compound; symmetry; system; theory; remark; result; experiment
tetragonal Ga2AlBN4; P-42m, tetragonal; -; MS2; -; theoretical band gap 2.85 eV; -
orthorhombic magnesium calcium oxide (Mg3CaO4); Pmmm, orthorhombic; -; rigid-ion Morse (force field); -; volume 10.7 Å³/atom; -
tetragonal Ti4Ni4In2BiSb; I-4, tetragonal; -; HSE06 hybrid DFT; -; theoretical band gap 0.56 eV; -
Pb4CdTe5; Immm; -; GGA-PBEsol; -; "shear modulus (Hill average) 22.92 GPa; Young's modulus (Hill average) 58.96 GPa; Poisson's ratio (Hill average) 0.286; longitudinal speed of sound in a polycrystal 3.063 km/s; transverse speed of sound in a polycrystal 1.676 km/s; elastic Debye temperature 175.0 K"; -
tetragonal Sr-Pd-Ag compound Sr2PdAg; P4/mmm, tetragonal; -; r2SCAN meta-GGA; -; "resistivity from phonons at 300 K (in the basal plane) 14.97 μΩ cm; resistivity from phonons at 300 K (along c) 16.17 μΩ cm; electron-phonon coupling constant λ 0.294; electrons' mean free path at 300 K 12.07 nm"; -
3C-aluminum nitride; -; applied [001]–[110] shear of +1.2%; r2SCAN meta-GGA; without LO-TO splitting; top optical phonon 669 cm-1; AlN (F-43m): highest zone-centre phonon = 646 cm⁻¹ (film, infrared spectroscopic ellipsometry)
orthorhombic SO3 (sulfur trioxide); Pnma, orthorhombic; -; GGA-PBEsol; doubtful; theoretical band gap 1.17 eV; -
tetragonal mercury zinc selenide (HgZnSe2); P-4m2, tetragonal; -; r2SCAN meta-GGA; -; hole mass (harmonic mean over directions) 0.094 m_e; -
monoclinic calcium niobium oxide (Ca2NbO3); C2/m, monoclinic; -; PBEsol+DMFT; -; "largest lasting moment of a d shell in the paramagnet 0.256 μB; largest instantaneous moment of a d shell 1.626 μB; mass enhancement of the quasiparticles 1.307"; -
RbTcF6; Fm-3m; +3% biaxial strain in the (110) plane; WC; without LO-TO splitting; top optical phonon 653 cm-1; -
tetragonal Y-La-Cu compound Y2LaCu; P4mm, tetragonal; -; PET-OMat-S (machine-learned potential); -; "shear modulus (Hill average) 18.77 GPa; Young's modulus (Hill average) 48.81 GPa; elastic constant C11 69.28 GPa; elastic constant C12 25.29 GPa; elastic constant C13 32.83 GPa; elastic constant C33 48.53 GPa"; -
Heusler ScCu2In; Fm-3m, cubic; -1% equibiaxial strain in (001); CHGNet 0.3.0 (machine-learned potential); without LO-TO splitting; top optical phonon 157 cm-1; -
monoclinic Pt-Ag-Sn compound PtAg4Sn; C2/m, monoclinic; -; r2SCAN meta-GGA; -; volume 17.7 Å³/atom; -
tetragonal Pt-Cu compound Pt5Cu; P4/mmm, tetragonal; -; r2SCAN meta-GGA; -; phonon-limited resistivity at 300 K 14.1 μΩ cm; -
tetragonal tungsten sulfide (W2S); P4/nmm, tetragonal; -; BEEF-vdW; -; volume 17.0 Å³/atom; -
monoclinic Hf2S3Se; Pm, monoclinic; -1.5% equibiaxial strain in (100); rVV10; without LO-TO splitting; top optical phonon 318 cm-1; -
AuCuSi; F-43m; -; GGA-PBEsol; -; volume 15.6 Å³/atom; -
cubic Ir-In compound Ir3In; Pm-3m, cubic; -; r2SCAN meta-GGA; doubtful; mean Fermi velocity 3.354 10⁵ m/s; -
Ca2NiPtGa; Imm2; at 4.5 GPa; r2SCAN meta-GGA; -; "lattice constant a 4.082 Å; lattice constant b 8.679 Å; lattice constant c 5.383 Å; density 7.028 g/cm³; mean distance to the nearest neighbour 2.641 Å; shortest distance from Ca to its first shell of neighbours 2.938 Å"; -
hexagonal LuTlSSe; P-6m2, hexagonal; -; r2SCAN meta-GGA; without LO-TO splitting; top optical phonon 275 cm-1; -
monoclinic Nb-W-Mo compound NbW4Mo; C2/m, monoclinic; ε_[010] = -1.5%, uniaxial; r2SCAN meta-GGA; -; "longest distance from Nb to its first shell of neighbours 2.787 Å; mean transverse strain 0.486 %"; -
monoclinic Cu2Ga2STe3; C2, monoclinic; -; HSE06 hybrid DFT; -; theoretical band gap 1.45 eV; -
cubic magnesium indium oxide (MgIn3O); Pm-3m, cubic; -; GGA-PBEsol; -; "density 5.839 g/cm³; mean distance to the nearest neighbour 2.590 Å; lattice constant a 4.783 Å; mean distance from the In site to its 2 nearest neighbours 2.392 Å"; -
orthorhombic TiSiO4 (titanium orthosilicate); Pnc2, orthorhombic; -; rMS-RPBEl; -; hole mass (harmonic mean over directions) 1.459 m_e; -
cubic iron gallium silicide (FeGaSi); F-43m, cubic; -; r²SCAN-L; doubtful: a missing or small moment may come from starting with too little spin, or none; energy of formation 0.05 eV/atom; -
monoclinic MgMn3SeTe3; C2, monoclinic; -; HISS; -; theoretical band gap 3.03 eV; -
BaAu3Si; R3m; -; PET-MAD-S 1.6 (machine-learned potential); without LO-TO splitting; top optical phonon 298 cm-1; -
rhombohedral Ru-Co-Al compound Ru2CoAl4; R-3m, rhombohedral; -; rev-vdW-DF2; -; density of states within about 0.2 eV of the Fermi level 0.517 states/eV per atom; -
tetragonal Mg2SiO4 (magnesium orthosilicate); I-42d, tetragonal; -; HSE06+BSE; -; "binding energy of the lowest direct exciton 0.743 eV; energy of the lowest bright exciton 5.696 eV; refractive index at 589 nm with excitons 1.694"; Mg2SiO4 (olivine): refractive index = 1.651 (at 589 nm, mean index)
CaPdGeSi2; I4mm; -; GGA-PBEsol; without LO-TO splitting; top optical phonon 326 cm-1; -
ferroelectric lithium niobate; -; -; BLYP; -; "mean electronic relative permittivity 5.301; long-wavelength refractive index (mean over directions) 2.302; birefringence (extraordinary less ordinary index) -0.064"; electronic permittivity = 4.5 (single crystal, at 1060 nm, square of refractive index at 1.06 um), refractive index = 2.2 (average index), size of the birefringence = 0.09 (single crystal, at 589 nm)
monoclinic gold silver indium antimonide (Au2Ag8InSb); C2/m, monoclinic; external pressure of 10 GPa; r2SCAN meta-GGA; -; "lattice constant a 8.114 Å; lattice constant b 8.071 Å; lattice constant c 6.513 Å; density 12.22 g/cm³; mean distance to the nearest neighbour 2.837 Å; shortest distance from Au to its first shell of neighbours 2.861 Å"; -